First-principles data

At the r2SCAN level, Sc2Bi in I4/mmm shows a net moment of 0.52 μB per atom.
According to HSE06, SrBi2O6 in P-31m has a net moment of 0.00 μB per atom.
At the PBEsol level, BaSrS2 in R-3m (compare: mixture) shows a volume in PBEsol of 29.10 Å³ per atom and a formation energy in PBEsol of -2.163 eV per atom.
According to HSEsol, Cs3Sb7 in R3m has a volume of 49.8 Å³ per atom.
According to r²SCAN+U, LiCoPO4 in Pnma has a net moment of 0.00 μB per atom. Experimentally, it has a saturation moment per atom of 0.5143 μB (olivine, orthorhombic, along b, pulsed-field magnetization).
According to r²SCAN+U, MgTiSiO5 in C2/c has a density of 3.34 g/cm³.
According to HSEsol, SrMg2As2 in P-3m1 has a calculated band gap of 1.86 eV.
At the r2SCAN level, TaB3 in R-3m shows a net moment of 0.00 μB per atom.
According to HSE06, RbNaHg2Cl6 in Pmn21 has a calculated band gap of 3.43 eV.
At the a learned potential, on a structure that the potential relaxed and DFT didn't level, MgMnRh2 in Fm-3m shows a volume by a learned potential, on a structure that it relaxed and DFT didn't of 14.12 Å³ per atom, a formation energy by a learned potential, on a structure that it relaxed and DFT didn't of -0.396 eV per atom and an energy above rivals by a learned potential, on a structure that it relaxed and DFT didn't of 18 meV per atom.
According to r²SCAN+U, Ba3Fe2O8 in C2/m has an energy of formation of -2.10 eV per atom.
At the r2SCAN level, TmPd6CuSb in F-43m shows a density of 10.64 g/cm³, an energy above competing phases of 313 meV/atom and a states at Fermi level of 0.49 per eV per atom.